Computed values

Formula, Symmetry, System, Theory, Remark, Result, experimental value
orthorhombic BaI₂, -, +2.25% [100] uniaxial strain, GW (G0W0@PBEsol), -, calculated VBM–CBM gap 5.02 eV, -
ordered TiS₀.₅Se₁.₅, -, "2D slab, at the lattice parameters of Sn₂SSe₃", DFT (PBEsol), -, ionization potential (IP) 5.99 eV, -
hexagonal PbHCl, P6₃/mmc, -, PW91, doubtful, DOS within ~0.2 eV of EF 0.087 states/eV per atom, -
cubic AlPt₃, Pm3̄m, -, r2SCAN meta-GGA, -, atomic volume 14.7 Å³ per atom, -
trigonal SiH, P3̄m1, "-3% (0001) biaxial strain, out-of-plane dimension fixed", r²SCAN+D3(BJ), doubtful, hole conductivity effective mass (directional harmonic mean) 0.291 m0, -
wurtzite InN, P63mc, -, PBE+D3(BJ), doubtful, c44 45.08 GPa; ν (Hill average) 0.324; Vickers hardness HV from an empirical formula 7.710 GPa; polycrystalline longitudinal sound velocity 5.376 km s⁻¹; aggregate shear-wave velocity VS 2.742 km s⁻¹; Debye temperature from elastic wave velocities 364.9 K, "Vickers hardness 11.2 GPa, Debye temperature 660 K (wurtzite, calorimetric, calorimetry); InN (P63mc): C44 55 GPa (film, grazing-incidence inelastic x-ray scattering)"
GeSb₂Se₂Te₂, -, "2D slab, biaxial in-plane strain ε = +1.2%", HSEsol, doubtful, EA 4.04 eV, -
hexagonal ordered LuIn₀.₅Ga₀.₅O₃, P6̄m2, -, r2SCAN meta-GGA, -, calculated lowest direct band-gap energy E_dir 2.826 eV, -
trigonal ScInBN₃, P3̄m1, -, PET-OMat-S (machine-learned potential), -, E_form -0.10 eV atom⁻¹, -
zinc-blende MgO, -, -, SevenNet-0 (machine-learned potential), -, atomic volume 12.3 Å³ per atom, MgO (Fm-3m): volume 9.33 Å³/atom (diffraction)
cubic MgTb₄Co, F4̄3m, -, DFT (PBE), -, atomic volume 26.1 Å³ per atom, -
AlW3Mo4, P2, +2.4% shear strain between [010] and [100], PET-MAD-S 1.6 (machine-learned potential), -, strain-induced change in total energy 2.790 meV atom⁻¹; stress in shear 2.417 GPa, -
Sr2CuO3, Immm, -2.4% biaxial strain in the (001) plane, DFT (PBE), -, "DOS within ~0.2 eV of EF 0.129 states/eV per atom; strain-induced change in total energy 10.15 meV atom⁻¹; average in-plane normal stress (+ tensile, − compressive) -4.579 GPa", -
rhombohedral GeBiSbTe₄, R3m, -, TPSS, doubtful: the gap is so narrow that the bands may be crossed or inverted, calculated VBM–CBM gap 0.03 eV, "GeBiSbTe4 (trigonal, R-3m): band gap 0.2 eV"
trigonal AuCu₂I₃, P3m1, -, PET-OMAD-S (machine-learned potential), -, bulk modulus 46 GPa, -
trigonal In₇GaWSe₇, P3m1, -, rev-vdW-DF2, -, E_form -0.17 eV atom⁻¹, -